Hf3ZrS5Se3 [Cm] | PET-OMat-S+D3(BJ) (machine-learned potential) | formation energy: -1.56 eV/atom
LaZn2GaAs [P4/nmm] | GGA-PBEsol | formation energy: -0.53 eV/atom
LiTaO3 [Cmcm] | GGA-PBE | formation energy: -2.58 eV/atom; vs observed: LiTaO3 (hexagonal, R3c): formation enthalpy -2.9418 eV/atom (298 K)
TaVCo2 [P4/mmm] | GGA-PBEsol | formation energy: -0.16 eV/atom
Cd6S3SeTe2 [P3m1] | DFT-LDA (remark: doubtful: it includes the strain energy of another functional's geometry) | formation energy: -0.50 eV/atom
BVGe2 [R3m] | GGA-PBE (remark: not the ground state) | formation energy: 0.65 eV/atom
HgSTe4 [Pmmn] | GGA-PBE (remark: doubtful: it includes the strain energy of another functional's geometry) | formation energy: 0.15 eV/atom
Au3NbSe3S [R3m] | GGA-PBE | formation energy: -0.37 eV/atom
GeSiCSn [Cm] | GGA-PBE (remark: doubtful: it includes the strain energy of another functional's geometry) | formation energy: 0.45 eV/atom
Mo2S3Te [P3m1] | r2SCAN meta-GGA (remark: doubtful: it includes the strain energy of another functional's geometry) | formation energy: -0.76 eV/atom
InAlO3 [Pm-3m] | GGA-PBE | formation energy: -1.80 eV/atom
In4PAs2Sb [Aem2] | GGA-PBE | formation energy: -0.19 eV/atom
NiRhCo [P3m1] | SevenNet-0 (machine-learned potential) | formation energy: 0.08 eV/atom
NiCdO4 [Amm2] | GGA-PBEsol (remark: doubtful: it includes the strain energy of another functional's geometry) | formation energy: -0.33 eV/atom
FeCoSn2 [P6/mmm] | r2SCAN meta-GGA (remark: doubtful: it includes the strain energy of another functional's geometry) | formation energy: 0.04 eV/atom
PtAg4 [Immm] | SevenNet-l3i5 (machine-learned potential) | formation energy: 0.02 eV/atom
MoSeTe [P6_3mc] | LAK (remark: doubtful: it includes the strain energy of another functional's geometry) | formation energy: -0.37 eV/atom
AuSnTeSe [R3m] | PET-OMat-S (machine-learned potential) | formation energy: -0.16 eV/atom
NaSb [F-43m] | PBEsol+D3(BJ) (remark: doubtful: it includes the strain energy of another functional's geometry) | formation energy: 0.81 eV/atom; vs observed: NaSb (P21/c): formation enthalpy -62.75 kJ/mol (298.15 K, National Bureau of Standards selected value)
Nb3SnS8 [P-4m2] | GGA-PBE | formation energy: -0.52 eV/atom
HfTlAlP2 [P-4m2] | GGA-PBE | formation energy: -0.26 eV/atom
Fe3Co10Pd [P3m1] | SevenNet-l3i5 (machine-learned potential) | formation energy: 0.08 eV/atom
Rb2Na2OBr2 [I4/mmm] | MACE-MPA-0 (machine-learned potential) (remark: doubtful: it includes the strain energy of another functional's geometry) | formation energy: -1.44 eV/atom
PbZrO3 [Pnma] | GGA-PBEsol (remark: doubtful: it includes the strain energy of another functional's geometry) | formation energy: -2.56 eV/atom
InGaO3 [R-3c] | MACE-MPA-0 (machine-learned potential) | formation energy: -1.75 eV/atom
Si2GeP4 [P21/m] | GGA-PBE | formation energy: 0.13 eV/atom
Li2SbNbO6 [R-3] | GGA-PBE | formation energy: -2.08 eV/atom
ZnSnO2 [Pm] | MACE-MPA-0 (machine-learned potential) (remark: doubtful: it includes the strain energy of another functional's geometry) | formation energy: -1.32 eV/atom
Sc2Ga2AlN5 [I-4m2] | GGA-PBEsol | formation energy: -1.12 eV/atom
AlB5N6 [P-6m2] | PBE+D3(BJ) | formation energy: -0.76 eV/atom
Si4C3Ge [R3m] | PET-OMat-S (machine-learned potential) (remark: doubtful: it includes the strain energy of another functional's geometry) | formation energy: 0.04 eV/atom
ordered Mg0.25Zn0.75O [Pm-3m] | GGA-PBEsol | formation energy: -1.72 eV/atom